DFT results

When GaTbH₂ (No. 63) is calculated with r²SCAN, the E_f is -0.59 eV atom⁻¹.
We ran GGA-PBEsol on InAuLa₄ (No. 123) and found that its E_f is -0.44 eV atom⁻¹.
When MgSe (No. 194) is calculated with r2SCAN+rVV10, the E_f is -1.41 eV atom⁻¹. As measured, MgSe (phase not stated) has a formation enthalpy of -65.2 kcal/mol (298 K).
We ran r²SCAN on PtBe₅Te₆ (No. 115) and found that its E_f is -0.43 eV atom⁻¹.
We ran r²SCAN on AlLu₃CaSiO₉ (No. 14) and found that its E_f is -3.57 eV atom⁻¹.
When Ti₂CoNdPbSrO₉ (No. 158) is calculated with r2SCAN+rVV10, the E_f is -2.89 eV atom⁻¹.
When Ta₂Ti₂N₅ (No. 12) is calculated with r²SCAN, the E_f is -1.54 eV atom⁻¹.
When Cr3Tc2C4 (R3m) is calculated with r²SCAN, the E_f is 0.08 eV atom⁻¹.
We ran r²SCAN on cubic antiperovskite SnCa₃O and found that its E_f is -1.81 eV atom⁻¹.
We ran HSE on GaAl3N4 (Pmn21) and found that its E_f is -1.27 eV atom⁻¹.
When Sn₂Ni₂Th (No. 129) is calculated with r2SCAN+rVV10, the E_f is -0.56 eV atom⁻¹.
When CuRe₈Ti₅ (No. 123) is calculated with r²SCAN, the E_f is -0.33 eV atom⁻¹.
When Al₂NiFe (No. 47) is calculated with r²SCAN, the E_f is -0.44 eV atom⁻¹. Measurements on AlFe0.5Ni0.5 (alloy, Pm-3m) find a formation enthalpy of -89 kJ/mol (high-temperature direct synthesis calorimetry).
When CoDyO₃ (No. 167) is calculated with r²SCAN, the E_f is -2.60 eV atom⁻¹.
We ran r2SCAN+rVV10 on BiLa₃O₂Se (No. 160) and found that its E_f is -2.71 eV atom⁻¹.
We ran r2SCAN0 on calcium-ferrite-type CaGa2O4 (Pnma) and found that its E_f is -2.49 eV atom⁻¹.